[r2SCAN] GaAl2P3 (Imm2, #44), uniaxial strain ∥ [100]: -2%: mean atomic volume = 20.2 Å³/atom
[r2SCAN] CoNiB2 (Pmn2_1, #31): mean atomic volume = 7.7 Å³/atom
[rigid-ion Morse (force field)] hexagonal zinc metatitanate, uniaxial strain ∥ [0001]: +0.75%: total energy per atom referenced to zero strain = 0.448 meV atom⁻¹, σ (uniaxial, tension positive) = 1.848 GPa
[r2SCAN+D4] ordered Mg0.4Cd0.6Te (I-4m2, #119), uniaxial strain ∥ [100]: +2.4%: theoretical bandgap energy = 1.78 eV [experiment: Mg0.4Cd0.6Te (alloy, F-43m): band gap 2.35 eV (film, 5 K)]